Computed values

Compound & Space group & Case & Method & Cell volume per atom [A^3/atom] & experimental value \\
\hline
trigonal Al5As5GaP & P3m1, #156 & -1.5% isotropic strain within the (0001) plane & GGA-PBE & 18.1 & - \\
triclinic Ba2F18Ni7 & P-1, #2 & - & PBE+U & 12.7 & volume 12.36 Å³/atom (diffraction) \\